DFT results

trigonal Sn2Si4C3Ge3 [P3m1], at 2 GPa by rev-vdW-DF2 -> length of lattice vector a 3.118 Å, c 23.15 Å, theoretical density 5.144 g/cm³, average distance from each atom to its closest neighbor 2.172 Å, minimum first-shell distance around C 1.863 Å, first-shell C bond distance (max.) 1.915 Å
orthorhombic HfSnS4 [Cmmm], -0.8% biaxial strain in the (001) plane by MACE-MPA-0 (machine-learned potential) -> cell volume per atom 22.8 Å³ per atom
rhombohedral Na2HfMoO6 [R3] by LDA (VWN) (remark: doubtful) -> electron effective mass m* 0.57 m₀
tetragonal Na2MnGeS4 [I-42m] by GGA-PBEsol -> maximum local spin moment 4.062 μ_B
tetragonal Fe2Co3Pd3 [P4mm] by PET-OMat-S (machine-learned potential) -> incompressibility 133 GPa
TlAlSiO4 [P63] by GGA-PBE -> cell volume per atom 15.6 Å³ per atom; vs experiment: TlAlSiO4 (P21/c): volume = 15.04 Å³/atom (diffraction)
Pt2Ni2SiGe3 [Pm] by PET-OMat-S (machine-learned potential) -> incompressibility 143 GPa
monoclinic GeSi2O6 [C2], +1.5% uniaxial strain along [001] by GGA-PBE -> length of lattice vector a 8.772 Å, lattice parameter b 4.995 Å, c 5.659 Å, theoretical density 3.011 g/cm³, average distance from each atom to its closest neighbor 1.645 Å, minimum first-shell distance around Ge 1.753 Å
trigonal RuCoIrSi6 [P3m1] by PET-OMat-S (machine-learned potential) -> elastic stiffness constant C44 58.36 GPa
tetragonal SnCuPF [P4/mmm] by GGA-PBEsol -> incompressibility 81 GPa
tetragonal FePt2Ni [P4/mmm], +3% biaxial strain in the (110) plane by GGA-PBEsol -> length of lattice vector a 3.832 Å, c 3.741 Å, theoretical density 15.27 g/cm³, average distance from each atom to its closest neighbor 2.643 Å, minimum first-shell distance around Pt 2.643 Å, first-shell Pt bond distance (max.) 2.775 Å; vs experiment: unstrained FePt2Ni (ferronickelplatinum, P4/mmm): a = 3.871, c = 3.635 Å, density = 15.39 g/cm³
α-cristobalite SiO2 [P41212], +1% biaxial strain in the (100) plane by GGA-PBEsol -> strain energy Es -0.008 meV atom⁻¹, direction-averaged in-plane stress σip (positive for tension) 0.356 GPa
tetragonal InAuP2 [P-4m2] by PET-OMat-S (machine-learned potential) -> elastic stiffness constant C44 19.38 GPa, Poisson's ratio νH in the Hill approximation 0.360, polycrystalline longitudinal elastic wave velocity vl 3.618 km/s, transverse wave speed cT in a polycrystalline solid 1.690 km/s, Debye temperature derived from elastic moduli 198.5 K
orthorhombic LuSbO4 [P2_12_12] by SCAN -> formation energy from the elements -2.58 eV per atom
trigonal ScGa3O6 [P-3m1], on the lattice of ScIn3O6 by GGA-PBE -> average distance from each atom to its closest neighbor 2.124 Å, average first-shell bond length around the Ga site 2.153 Å
rhombohedral CsPd2O3 [R-3m] by revTPSS (remark: doubtful: it includes the strain energy of another functional's geometry) -> formation energy from the elements -0.72 eV per atom
trigonal Ge3Si [P3m1], +3.6% uniaxial strain along [11-20] by r2SCAN meta-GGA -> calculated electronic band gap 0.00 eV
trigonal SnGe3 [P3m1] by DFT-LDA -> DOS within ~0.2 eV of EF 0.105 states/eV per atom
trigonal InAl2P3 [P3m1], -2.4% biaxial strain in the (0001) plane by GGA-PBE -> electron effective mass m* 0.34 m₀
hexagonal Mo3ReS8 [P-6m2], -2.4% biaxial strain in the (0001) plane by r2SCAN+D3(BJ) -> length of lattice vector a 3.103 Å, c 24.78 Å, theoretical density 5.871 g/cm³, average distance from each atom to its closest neighbor 2.389 Å, minimum first-shell distance around Re 2.395 Å, first-shell Re bond distance (max.) 2.395 Å
wurtzite MgS [P63mc], started as wurtzite by MACE-MPA-0 (machine-learned potential) -> Voigt–Reuss–Hill shear modulus 19.26 GPa, isotropic Young's modulus in the Voigt–Reuss–Hill (VRH) scheme 51.70 GPa, total energy with respect to the NaCl-type structure -0.74 meV atom⁻¹, Poisson's ratio νH in the Hill approximation 0.342, polycrystalline longitudinal elastic wave velocity vl 6.311 km/s, transverse wave speed cT in a polycrystalline solid 3.089 km/s
TaNbSe2Te2 [P-6m2] by DFT-LDA (remark: doubtful: it includes the strain energy of another functional's geometry) -> formation energy from the elements -0.58 eV per atom
LiScS2 [P3m1], +1.5% biaxial strain in the (0001) plane by PBE+D3(BJ) -> strain energy Es 2.086 meV atom⁻¹, direction-averaged in-plane stress σip (positive for tension) 1.148 GPa
rhombohedral germanium carbide (GeC) [R-3m] by PET-OMAD-S (machine-learned potential) -> cell volume per atom 12.2 Å³ per atom
Zn4S3Se [Pm], -0.75% uniaxial strain along [001] by GGA-PBEsol -> electron effective mass m* 0.15 m₀
trigonal Ga5AlP5Sb [P3m1] by GGA-PBEsol -> incompressibility 76 GPa
hexagonal hafnium(III) nitride (HfN) [P6_3/mmc] by PW91 -> DOS within ~0.2 eV of EF 0.263 states/eV per atom, average Fermi velocity 4.942 10⁵ m/s
KBMo2O8 [P-3m1], at 1.5 GPa by GGA-PBEsol -> lowest zone-center optical phonon frequency (negative if imaginary) -338.0 1/cm, mean high-frequency relative permittivity 3.818, mean long-wavelength refractive index 1.954, birefringence (ne − no) -0.102
cubic LiMn2Te4 [Fd-3m], spins alternating (001) planes by r2SCAN meta-GGA -> magnetic moment per atom 0.00 μB/atom
monoclinic CdSb2 [P2_1/m] by r2SCAN meta-GGA -> calculated electronic band gap 0.00 eV
cubic V2Ni [Fm-3m], at 3 GPa by PET-OMat-S (machine-learned potential) -> lowest zone-center optical phonon frequency (negative if imaginary) 226.9 1/cm
BaCaTi2O6 [I-42m], +1.2% biaxial strain in the (100) plane by PET-MAD-S 1.6 (machine-learned potential) -> cell volume per atom 12.2 Å³ per atom